At the HSE06 level, TbGaSn2O7 (P2_1/c, No. 14) (remark: 4f levels left out) shows a calculated electronic band gap of 3.76 eV.
At the DD-r2SCANH with spin-orbit coupling level, LaCuOS (P4/nmm, No. 129) shows a calculated electronic band gap of 3.08 eV. Measurements on it find a band gap of 3.1 eV.
At the DD-RSH-CAM with spin-orbit coupling level, Cs2MgSnTe4 (I-42m) shows a calculated electronic band gap of 2.07 eV.
At the HSE06 level, Ca2GdRuO6 (C2/m, No. 12) shows a calculated electronic band gap of 2.38 eV.